Calculated properties

We ran r2SCAN on BeO in P4<sub>2</sub>/mnm, No. 136 (+4.5% strain along [100], no Poisson relaxation) and found that its theoretical energy gap is 7.69 eV. Measurements on unstrained BeO (P63mc) find a band gap of 10.5 eV. When Ni2CuGa in P4/mmm (+4.5% shear strain between [110] and [001]) is calculated with r2SCAN+SOC, the theoretical energy gap is 0.00 eV. When wurtzite CdTe ((11-20)-plane biaxial strain: +1%) is calculated with PBEsol+D3(BJ), the theoretical energy gap is 0.79 eV. In the lab, CdTe (wurtzite, P63mc) shows a band gap of 1.53 eV (nanostructure, micro-photoluminescence). When InPd in P6<sub>3</sub>/mmc, No. 194 is calculated with HSE06, the theoretical energy gap is 0.00 eV. When InPd (B2, Pm-3m) is measured, the band gap is 0 eV (a metal, no gap). We ran LDA on Mg<sub>2</sub>Ge in P4/nmm, No. 129 and found that its theoretical energy gap is 0.00 eV. Experiment gives Mg2Ge (Fm-3m) a band gap of 0.54 eV (polycrystal). When Mg2CdZn3O6 in P3m1 is calculated with mTASK, the theoretical energy gap is 2.67 eV. When GaScMgS<sub>4</sub> in Imma, No. 74 is calculated with HSE06, the theoretical energy gap is 1.40 eV. When RbHS in P2<sub>1</sub>/m, No. 11 is calculated with HISS+SOC, the theoretical energy gap is 4.73 eV. When SrSiN<sub>2</sub> in I-42d, No. 122 is calculated with DD-PBE0, the theoretical energy gap is 5.08 eV. As measured, SrSiN2 (P21/c) has an optical gap of 4.2 eV (roughly, at an unstated temperature). We ran HSE06 on NiCu<sub>2</sub>O<sub>2</sub> in R-3m, No. 166 (remark: doubtful: it relaxed to a cell whose proportions differ from the given one's by over 8%) and found that its theoretical energy gap is 0.00 eV. When MnP-type PdSi in Pnma (-1.2% uniaxial strain along [001]) is calculated with r2SCAN, the theoretical energy gap is 0.00 eV. Experiment gives unstrained PdSi (B31, Pnma) a band gap of 0 eV (a metal, no gap). We ran WC on AuYSe<sub>2</sub> in R-3m, No. 166 and found that its theoretical energy gap is 1.24 eV. We ran WC on WCoN<sub>2</sub> in P6<sub>3</sub>mc, No. 186 (remark: not the ground state) and found that its theoretical energy gap is 0.00 eV. When InBa<sub>2</sub>PO<sub>6</sub> in Fm-3m, No. 225 ((001)-plane biaxial strain: +2.25%) is calculated with r2SCAN, the theoretical energy gap is 0.86 eV. We ran HSE06 on Fr<sub>5</sub>HCl<sub>4</sub> in I4/m, No. 87 and found that its theoretical energy gap is 3.72 eV. We ran GW (G0W0@r2SCAN) on beta-SeO<sub>2</sub> in Pmc2<sub>1</sub>, No. 26 ((001)-plane biaxial strain: -1.6%) and found that its theoretical energy gap is 5.75 eV. When ordered Hg<sub>0.5</sub>Zn<sub>0.5</sub>S<sub>0.875</sub>Se<sub>0.125</sub> in P3m1, No. 156 is calculated with HSE06, the theoretical energy gap is 0.69 eV. We ran AM05 on Ga<sub>5</sub>N<sub>3</sub>P<sub>2</sub> in R-3m, No. 166 and found that its theoretical energy gap is 0.00 eV. When Mg2Zr3Cu in P4/mmm is calculated with r2SCAN, the theoretical energy gap is 0.00 eV. When ordered CsBeBr<sub>2.5</sub>Cl<sub>0.5</sub> in Cm, No. 8 is calculated with r2SCAN, the theoretical energy gap is 5.31 eV. We ran r2SCANh on Ag<sub>2</sub>SiS<sub>3</sub> in Cc, No. 9 (pressurized to 6 GPa) and found that its theoretical energy gap is 2.81 eV. When NiCu<sub>3</sub>La<sub>6</sub> in Amm2, No. 38 (uniaxial strain ε = +0.5% along [010]) is calculated with HSE06, the theoretical energy gap is 0.00 eV. We ran r2SCAN on Cs3TaS2Se2 in Fmm2 and found that its theoretical energy gap is 2.89 eV. When Ca<sub>2</sub>Ba<sub>2</sub>P<sub>2</sub>O in I4/mmm, No. 139 is calculated with PBE0, the theoretical energy gap is 1.84 eV. When cubic CdS in F-43m, No. 216 (uniaxial strain ε = +1.6% along [111]) is calculated with DD-r2SCANH, the theoretical energy gap is 2.56 eV. Experimentally, unstrained CdS (sphalerite, F-43m) has a band gap of 2.42 eV (298 K). We ran GW (G0W0@PBEsol) on RhCdTlCl<sub>6</sub> in P312, No. 149 ((10-10)-plane biaxial strain: -0.5%) and found that its theoretical energy gap is 3.20 eV. When Ca<sub>2</sub>GeSe<sub>3</sub> in P-3m1, No. 164 is calculated with HSE06, the theoretical energy gap is 2.19 eV. We ran LDA on ordered Sn<sub>0.25</sub>Ge<sub>0.75</sub>S<sub>2</sub> in C2/m, No. 12 and found that its theoretical energy gap is 0.46 eV. We ran HSE03 on Sn<sub>3</sub>Si<sub>6</sub>C in Imm2, No. 44 (pressurized to 4 GPa) and found that its theoretical energy gap is 0.00 eV. When GaAu<sub>2</sub>Y<sub>3</sub> in P4/mmm, No. 123 is calculated with r2SCAN, the theoretical energy gap is 0.00 eV. We ran HISS on Ga<sub>2</sub>AlMo<sub>3</sub>Sb<sub>3</sub> in Fmm2, No. 42 ((100)-plane biaxial strain: -0.8%) and found that its theoretical energy gap is 0.00 eV. We ran HSE06 on ordered Cs<sub>0.5</sub>Rb<sub>0.5</sub>K<sub>0.25</sub>Na<sub>0.75</sub>S in Fmm2, No. 42 and found that its theoretical energy gap is 3.31 eV.